First-principles data

r2SCAN+rVV10 gives monoclinic ordered CrI0.5Br0.5Cl (Pm) a volume of 26.7 Å³ per atom. r2SCAN gives YMgGeI (P3m1) a volume of 31.7 Å³ per atom. PBE predicts that B2 YCd (Pm-3m) has a volume of 26.4 Å³ per atom. When YCd (Pm-3m) is measured, the volume is 25.72 Å³/atom (diffraction). r2SCAN predicts that rhombohedral Na3TbCl6 (R-3) has a volume of 26.9 Å³ per atom. r2SCAN+D4 gives tetragonal ThNF (P4/nmm) a volume of 16.2 Å³ per atom. r2SCAN+rVV10 predicts that rhombohedral CsHf3ZrN5 (R3m) has a volume of 13.7 Å³ per atom. PBE gives CsBaPtAu (P21/m) a volume of 35.9 Å³ per atom. LDA gives hexagonal V7W3Si6 (P-62m) a volume of 12.9 Å³ per atom. r2SCAN+rVV10 gives orthorhombic Mg2SnSe4 (Pnma) a volume of 25.0 Å³ per atom. r2SCAN+rVV10 gives gamma-InSe (R3m) a volume of 29.4 Å³ per atom. r2SCAN gives orthorhombic NaTaO3 (Pnma) a volume of 11.7 Å³ per atom. In experiments on it, the volume is 12.54 Å³/atom (diffraction). r2SCAN gives Li2TeO4 (P2/c) a volume of 10.8 Å³ per atom. Experiment gives Li2TeO4 (P4122) a volume of 10.82 Å³/atom (diffraction). r2SCAN predicts that rhombohedral ZnB2O4 (R-3) has a volume of 8.4 Å³ per atom. r2SCAN predicts that tetragonal LaIrP (I4_1md) has a volume of 20.6 Å³ per atom. r2SCAN gives hexagonal RaRh (P6_3/mmc) a volume of 32.1 Å³ per atom. r2SCAN gives monoclinic YZrNi2 (P2_1/m) a volume of 18.2 Å³ per atom.